DFT results

We ran DFT-PBEsol on Co substituting for Cu in MgCu2SiSe4 (Pmn21) (1 in 8) and found that its substitution energy is 1.17 eV.
When YLuBiSbO8 (C2) is calculated with DFT-r2SCAN, the mean electron mass is 0.42 m_e.
We ran DFT-r2SCAN on Zr2Sn6S11BrTe4 (Cm, #8) and found that its density of states within about 0.4 eV of the Fermi level is 0.227 states/eV per atom.
When V4Pt5Pd (P4/mmm, #123) is calculated with HSE12s, the density of states within about 0.4 eV of the Fermi level is 0.492 states/eV per atom.
We ran r2SCAN+rVV10 on SnCSi8 (Cm, #8) (remark: doubtful: it includes the strain energy of another functional's geometry) and found that its energy of formation is 0.19 eV/atom.
When the neutral copper interstitial in Zn3Se2Te (P3m1, #156) (simulation box of 24 atoms) is calculated with DFT-HSE06, the calculated widest gap near the Fermi level is 1.349 eV and the calculated gap between filled and empty levels is 0.000 eV.
When Ca2BN2F (Pnma, #62) is calculated with r2SCAN+D4, the volume is 13.7 Å³/atom. In experiments on Ca2BN2F (Pnma), the volume is 13.91 Å³/atom (diffraction).
We ran DFT-HSE06 on substitutional tungsten on the bismuth site in Cu2InBi2Se2O4 (I4/mmm, #139) (1 out of 8) and found that its density of states within about 0.4 eV of the Fermi level is 0.112 states/eV per atom.